DFT results

Compound, Symmetry, Case, Theory, Remark, Result, experiment
Al2Ga2P3Sb, Pm, -, PBE0, -, calculated widest gap near the Fermi level 1.764 eV; calculated gap between filled and empty levels 1.764 eV, -
Ba2LaRuO6, P-1, "As substituting for O (site 3 of 3), 1 in 18", EV93, not the ground state, calculated widest gap near the Fermi level 0.734 eV; calculated gap between filled and empty levels 0.000 eV, -
Ba2TiO4, P21/c, "Hf substituting for Ti, 1 in 4", hybrid DFT (HSE06), -, calculated widest gap near the Fermi level 5.604 eV; calculated gap between filled and empty levels 5.604 eV, -
ZnCdSSe, Pmn2_1, "As_{Se} center, 1 in 8", hybrid DFT (HSE06), -, calculated widest gap near the Fermi level 1.893 eV; calculated gap between filled and empty levels 0.000 eV, "Cd0.5Zn0.5S0.5Se0.5 (wurtzite, P63mc): band gap 2.43 eV (film, 300 K, optical transmission)"
Tl2Na3Br5, C2/m, -, DFT (PBEsol), -, calculated widest gap near the Fermi level 3.282 eV; calculated gap between filled and empty levels 3.282 eV, -
ZrLa2SrO6, R3, -, hybrid DFT (HSE06), -, calculated widest gap near the Fermi level 5.721 eV; calculated gap between filled and empty levels 5.721 eV, -
Al3Ga3P4As2, Pm, -, DD-r2SCANH, -, calculated widest gap near the Fermi level 2.291 eV; calculated gap between filled and empty levels 2.291 eV, -
rutile germanium(IV) oxide, P4_2/mnm, "Ru_{Ge} center, 1 in 8", hybrid DFT (HSE06), -, calculated widest gap near the Fermi level 2.642 eV; calculated gap between filled and empty levels 2.642 eV; net spin moment of the cell 2 μB, "undoped GeO2 (rutile, P42/mnm): band gap 4.68 eV"
TlK2SbCl6, R3, -, hybrid DFT (HSE06), -, calculated widest gap near the Fermi level 3.365 eV; calculated gap between filled and empty levels 3.365 eV, -
wurtzite indium monophosphide, -, "As_{P} center, 1 in 18", DD-PBE0, -, calculated widest gap near the Fermi level 1.157 eV; calculated gap between filled and empty levels 1.157 eV, "InP (P63mc): band gap 1.42 eV (nanostructure, 300 K, photoluminescence)"
SnGe3S2Se2, Cm, -, PBEsol0, -, calculated widest gap near the Fermi level 1.928 eV; calculated gap between filled and empty levels 1.928 eV, -
Li2K2SeTe, P4mm, "neutral V_{Se} center, 48-atom cell", DD-r2SCANH, -, calculated widest gap near the Fermi level 2.237 eV; calculated gap between filled and empty levels 2.236 eV, -
Mg3Cd3S5Se, Pm, "neutral Cd-on-Mg antisite (site 2 of 3), 24-atom cell", DFT (LDA), -, calculated widest gap near the Fermi level 1.155 eV; calculated gap between filled and empty levels 1.155 eV, -
Ge6STe5, Pm, -, hybrid DFT (HSE06), -, calculated widest gap near the Fermi level 0.481 eV; calculated gap between filled and empty levels 0.481 eV, -
C2A, Ima2, -, HISS, -, calculated widest gap near the Fermi level 6.248 eV; calculated gap between filled and empty levels 6.248 eV, -
BiAuRb2, Cmcm, "Mn_{Au} center, 1 in 8", PBE0, doubtful, calculated widest gap near the Fermi level 0.907 eV, -
pyrite platinum dinitride, -, -, vdW-DF-cx+U, -, calculated widest gap near the Fermi level 1.478 eV; calculated gap between filled and empty levels 1.478 eV, -
TiZrBa2O6, Fm-3m, "neutral Ti_{i} center, 30-atom cell", r2SCAN+D3(BJ)-ATM, "doubtful: the moment doesn't fit the electron count, so bands are partly filled on this k-mesh", calculated widest gap near the Fermi level 2.669 eV; calculated gap between filled and empty levels 0.000 eV, "undoped TiZrBa2O6 (alloy, Pm-3m): band gap 3.3 eV (diffuse reflectance)"
ZnN4H8Cl2, C2/m, "S_{Cl} center, 1 in 6", hybrid DFT (HSE06), -, calculated widest gap near the Fermi level 3.384 eV; calculated gap between filled and empty levels 1.799 eV; net spin moment of the cell 1 μB; largest spin moment on one atom 0.664 μB, -
Cd6SSe2Te3, Pmm2, "As_{Se} center, 1 in 4", DFT (PBEsol), -, calculated widest gap near the Fermi level 0.221 eV; calculated gap between filled and empty levels 0.000 eV, -
Al4InAsSb4, R3m, "neutral Al_{As} center, 70-atom cell", PBEsol0, "doubtful: the k-mesh, or the interpolation on it, may be too coarse", calculated widest gap near the Fermi level 0.787 eV; calculated gap between filled and empty levels 0.787 eV; net spin moment of the cell 2 μB, -
trirutile-type nickel tantalate, -, -, r2SCAN-L, -, calculated widest gap near the Fermi level 1.899 eV; calculated gap between filled and empty levels 1.899 eV, -
CdHg2SeTe2, C2, "Ga substituting for Hg (next to 2 Se and 2 Te), 1 in 10", hybrid DFT (HSE06), -, calculated widest gap near the Fermi level 0.242 eV; calculated gap between filled and empty levels 0.000 eV, -
BaPbZr2O6, Cm, -, MS0, -, calculated widest gap near the Fermi level 3.933 eV; calculated gap between filled and empty levels 3.933 eV, -